With r2SCAN+rVV10, we obtain for Cs2Nb3Re3Se6 [P-6] a magnetization M of 0.00 μB per atom. Calculations on α-CsCl [Pm-3m] with r2SCAN0 yield a magnetization M of 0.00 μB per atom. Calculations on CaMnO$_3$ [R-3] with r2SCAN+rVV10 yield a magnetization M of 0.00 μB per atom. With GGA-PBE, we obtain for C15 ZrFe$_2$ a magnetization M of 1.02 μB per atom. Measurements on it find a saturation moment per atom of 1.153 μB (single crystal, 4.2 K, saturation magnetization). Calculations on Na3V3O8 [P-3m1] with r2SCAN+U yield a magnetization M of 0.00 μB per atom. With r2SCANh, we obtain for LuTaO$_4$ [P2$_1$] a magnetization M of 0.00 μB per atom. With GGA-PBE, we obtain for Ba2Ge [Pnma] a magnetization M of 0.00 μB per atom. Calculations on RbLiZrF$_6$ [P4/nmm] with r²SCAN yield a magnetization M of 0.00 μB per atom. Calculations on CoMoCl6 [C2] with r2SCAN+U (remark: the magnetic order is undecided) yield a magnetization M of 0.12 μB per atom. Calculations on GdAu$_2$Sn [Fm-3m] with r²SCAN yield a magnetization M of 0.00 μB per atom. Calculations on Al$_6$Si$_4$C$_7$N$_2$ [R-3m] with r²SCAN yield a magnetization M of 0.00 μB per atom. With r²SCAN, we obtain for LiBe$_2$AlO$_4$ [P-3m1] a magnetization M of 0.00 μB per atom. Calculations on Pb$_4$CuO$_5$ [C2/m] with r²SCAN yield a magnetization M of 0.00 μB per atom. Calculations on BeF$_2$ [P4$_1$2$_1$2] with r2SCAN+rVV10 yield a magnetization M of 0.00 μB per atom. Calculations on CsOsF6 [R-3] with r²SCAN yield a magnetization M of 0.00 μB per atom. Calculations on CuZnGaS3 [C222] with r²SCAN yield a magnetization M of 0.00 μB per atom. Calculations on Li3Sc2Zr2S8 [P-3m1] with r²SCAN yield a magnetization M of 0.00 μB per atom. With r2SCAN+rVV10, we obtain for LiCd$_2$InSe$_4$ [Pc] a magnetization M of 0.00 μB per atom. With GGA-PBE, we obtain for V3Cr2C4 [Cmcm] a magnetization M of 0.00 μB per atom. With r²SCAN, we obtain for HgF4 [Cmce] a magnetization M of 0.00 μB per atom. Calculations on Mn$_2$Cu$_5$GaAs$_2$ [I4/mmm] with r2SCAN+rVV10 yield a magnetization M of 0.00 μB per atom. With r2SCAN+rVV10, we obtain for CuAlP$_2$Se$_6$ [P1] a magnetization M of 0.00 μB per atom. Calculations on V$_3$FeAs$_2$ [P-4m2] with GGA-PBEsol (remark: the magnetic order is undecided) yield a magnetization M of 0.09 μB per atom. With r2SCAN0, we obtain for PKU-5 (Al4B6O15) a magnetization M of 0.00 μB per atom. Calculations on Sc$_3$Ni$_3$SbAs$_2$ [P-62m] with GGA-PBE yield a magnetization M of 0.00 μB per atom. Calculations on Ac$_2$Mg$_3$P$_4$ [P3m1] with r2SCANh yield a magnetization M of 0.00 μB per atom. Calculations on CrReO$_4$ [Cmmm] with r2SCAN+U yield a magnetization M of 0.00 μB per atom. Calculations on ThReB$_4$ [Cmmm] with r²SCAN yield a magnetization M of 0.00 μB per atom. Calculations on Cu$_2$PdCl$_6$ [P-31m] with r²SCAN yield a magnetization M of 0.00 μB per atom. Calculations on FrRaBiThO$_6$ [P4$_2$/mmc] with r²SCAN yield a magnetization M of 0.00 μB per atom. With r²SCAN, we obtain for TlRu$_2$O$_4$(AsO$_4$) [C2] a magnetization M of 0.00 μB per atom. Calculations on BS [R-3m] with GGA-PBE yield a magnetization M of 0.00 μB per atom.